In4NAs3 in Amm2 by DFT-HSE06 -> lowest zone-centre optic mode frequency (negative when imaginary) 39.78 cm⁻¹
orthorhombic Cu3NbSe2Te2 in Cmm2, No. 35 by DFT-r2SCAN -> average volume per atom 25 Å³/atom
Pb3O4 in Pbam, +4.5% uniaxial strain along [010], other dimensions held by DFT-HSE06 -> calculated minimum direct energy gap 2.523 eV
Na3AuC4N4 in R3c by r2SCAN+SOC -> CBM effective mass 4.17 m0
tetragonal WPtCd in P4/nmm, No. 129 by DFT-r2SCAN -> average volume per atom 17 Å³/atom
tetragonal InNbO3 in P4mm, No. 99 by evGW0+BSE -> n_BSE(589 nm) 2.395
tetragonal CdZn3S4 in P-4m2, No. 115, fixed CdZn3Se4 cell by DFT-PBEsol (remark: without LO-TO splitting) -> highest Γ-point phonon frequency 271 cm⁻¹
tetragonal VPt in P4/mmm, No. 123 by PBEsol+DMFT -> largest screened d-shell local moment in the paramagnetic phase 0.344 μB, maximum equal-time d-shell moment 1.943 μB, quasiparticle mass renormalisation 1.396
orthorhombic BaCaSnBi in Pmmm, No. 47 by DFT-HSE06 -> formation energy -0.7 eV per atom
La2Ru3Mn in R-3m by DFT-PBEsol -> formation energy -0.1 eV per atom
D022 TaPd3 in I4/mmm, +1.5% biaxial strain in the (001) plane by CHGNet 0.3.0 (machine-learned potential) -> average volume per atom 16 Å³/atom [experimental value: unstrained TaPd3 (I4/mmm): volume 15.01 Å³/atom (diffraction)]
orthorhombic GeSiO4 in Cmmm, No. 65, +4.5% shear, axes [001] and [100] by DFT-r2SCAN (remark: without LO-TO splitting) -> highest Γ-point phonon frequency 909 cm⁻¹
HfCrAg in P4/nmm by DFT-PBEsol -> formation energy 0.0 eV per atom
HgBe2SSe2 in P3m1 by DFT-r2SCAN -> lowest zone-centre optic mode frequency (negative when imaginary) 32.06 cm⁻¹
orthorhombic Mg4SnTe5 in Immm, No. 71 by PET-OMAD-S (machine-learned potential) -> Hill-averaged shear modulus G_H 27.92 GPa, VRH Young's modulus 69.83 GPa, ν_H 0.250, v_L (polycrystal) 3.974 km/s, aggregate shear-wave velocity V_S 2.293 km/s, θ_D^el 253.6 K
rhombohedral BiGaF6 in R-3, No. 148, -1% isotropic strain within the (11-20) plane by PBE0+SOC (remark: doubtful: the k-points may have missed a band edge, or a crossing of bands) -> calculated E_gap 6.3 eV
FrRb2Ag3P2 in R-3m by DFT-PBEsol (remark: doubtful) -> directionally averaged hole effective mass (harmonic mean) 0.566 m0
Al2Tl2SSe3 in P3m1, -3% biaxial strain in the (0001) plane by r2SCAN+SOC -> average volume per atom 22 Å³/atom
trigonal Pb3HgS2Te2 in P3m1, No. 156 by DFT-r2SCAN -> lowest zone-centre optic mode frequency (negative when imaginary) 16.03 cm⁻¹
monoclinic Y3ZnCd2In6 in C2/m, No. 12 by DFT (LDA) (remark: doubtful: it includes the strain energy of another functional's geometry) -> formation energy -0.5 eV per atom
tetragonal BaNa2Y in P4/mmm, No. 123 by rMS-RPBEl (remark: doubtful) -> mean Fermi speed 2.247 10⁵ m/s
monoclinic MgV2O6 in C2/m, No. 12 by DFT-HSE06 -> average volume per atom 13 Å³/atom [experimental value: volume 11.28 Å³/atom (diffraction)]
Cd2LaZn3 in P6/mmm, on the lattice of Mg2LaZn3 by DFT-r2SCAN -> ρ_0 × λ (∥ c) 15.51 10⁻¹⁶ Ω m²
trigonal RbNaZn2As2 in P-3m1, No. 164, fixed RbNaZn2P2 cell by GW (G0W0@HSE06) -> calculated E_gap 1.5 eV